{"compound": "Bi1 Ge1 Rb1", "space_group": "#186", "method": "SevenNet-0 (machine-learned potential)", "compression modulus [GPa]": 16}
{"compound": "NbMoPtAl5 intermetallic", "space_group": "#25", "method": "GGA-PBEsol", "compression modulus [GPa]": 157}
{"compound": "Ag2CuS2 (silver copper sulfide)", "space_group": "#14", "method": "PET-OMAD-S (machine-learned potential)", "compression modulus [GPa]": 75}
{"compound": "AlB2-type CrB2", "space_group": "#191", "method": "GGA-PBEsol", "compression modulus [GPa]": 252, "experiment": "bulk modulus 240.2 GPa (single crystal, 300 K, rectangular parallelepiped resonance)"}
{"compound": "Zr2VCr2N5 (zirconium vanadium chromium nitride)", "space_group": "#160", "method": "SevenNet-l3i5 (machine-learned potential)", "compression modulus [GPa]": 270}
{"compound": "SnPb2Si13", "space_group": "P-42m", "method": "r²SCAN", "compression modulus [GPa]": 79}
{"compound": "CrCo3 intermetallic", "space_group": "#59", "system": "on the lattice of CrRu3", "method": "GGA-PBEsol", "remark": "doubtful", "compression modulus [GPa]": 36}
{"compound": "TaW2Ti4Nb2 intermetallic", "space_group": "#12", "method": "GGA-PBEsol", "compression modulus [GPa]": 172}
{"compound": "Ru7Ga3 intermetallic", "space_group": "#12", "method": "GGA-PBEsol", "compression modulus [GPa]": 258}
{"compound": "Ti4PbSiN2", "space_group": "P-6m2", "method": "r²SCAN", "compression modulus [GPa]": 158}
{"compound": "Nb3Cr", "space_group": "P63/mmc", "method": "GGA-PBEsol", "compression modulus [GPa]": 194}
{"compound": "AuNi4 intermetallic", "space_group": "#71", "method": "MACE-MPA-0 (machine-learned potential)", "compression modulus [GPa]": 178}
{"compound": "NiAg3Cu4 intermetallic", "space_group": "#10", "method": "SevenNet-0 (machine-learned potential)", "compression modulus [GPa]": 113}
{"compound": "wolframite-type GaTaO4", "method": "GGA-PBEsol", "compression modulus [GPa]": 212}
{"compound": "Ge6 Ni5 Pd3 Sn2 Sr4", "space_group": "#42", "method": "MACE-MPA-0 (machine-learned potential)", "compression modulus [GPa]": 75}
{"compound": "AgCu intermetallic", "space_group": "#11", "method": "MACE-MPA-0 (machine-learned potential)", "compression modulus [GPa]": 99}